Crystal & Space group & Case & Method & Result & lab value \\
\hline
ordered Mg$_{0.25}$Zn$_{0.75}$Se$_{0.75}$Te$_{0.25}$ & P3m1, No. 156 & - & DFT-PBEsol & calculated direct band gap 0.545 eV & - \\
CaCl$_4$CsRb (100) & I4mm, No. 107 & t$_{film}$ = 10.6 Å & DFT-r2SCAN & calculated direct band gap 5.684 eV & - \\
Ca$_3$H$_2$Pb (110) & Cmcm, No. 63 & t$_{film}$ = 20.8 Å & DFT-HSE06 & calculated direct band gap 0.461 eV & - \\
ScTe4 & - & (100) film, about 13 Å thick & HSE12s+SOC & calculated direct band gap 0.772 eV & - \\
NbPt$_2$ScSn$_2$ (100) & Pmn2$_1$, No. 31 & t$_{film}$ = 8.8 Å & DFT-HSE06 & calculated direct band gap 0.271 eV & - \\
CaCl$_3$Rb & P4/mbm, No. 127 & - & HSE12 & calculated direct band gap 7.069 eV & - \\
Cd$_2$Cs$_2$OSe$_2$ & C2/m, No. 12 & - & DFT (LDA) & calculated direct band gap 1.298 eV & - \\
ClOSc & Pmmn, No. 59 & - & rVV10 & calculated direct band gap 4.148 eV & - \\
Ba$_2$Li$_3$N$_4$Ta & C2/c, No. 15 & - & BEEF-vdW & calculated direct band gap 2.669 eV & - \\
ordered In$_{0.6}$Ga$_{0.4}$P & I-4m2, No. 119 & - & sX-LDA & calculated direct band gap 1.228 eV & - \\
OPb & P6$_3$mc, No. 186 & - & DFT-r2SCAN & calculated direct band gap 2.280 eV & OPb (P4/nmm): smallest direct gap = 2.84 eV (300 K, optical absorption) \\
AsScSe & Pnma, No. 62 & - & HISS & calculated direct band gap 1.293 eV; hole conductivity effective mass (directional harmonic mean) 0.364 m0 & - \\
In2PAs & Pmn21 & (100) surface, 8.5 Å film & HISS & calculated direct band gap 1.993 eV & - \\
Pb$_3$SeTe$_2$ & Pmmn, No. 59 & - & HSE03 & calculated direct band gap 0.880 eV & - \\
K2Cd3SnP4 & Cm & (010) surface, 4.3 Å film & DFT-HSE06 & calculated direct band gap 1.610 eV & - \\
CdIn$_4$P$_4$Se (11-20) & R3m, No. 160 & t$_{film}$ = 8.4 Å & DFT-HSE06 & calculated direct band gap 1.919 eV & - \\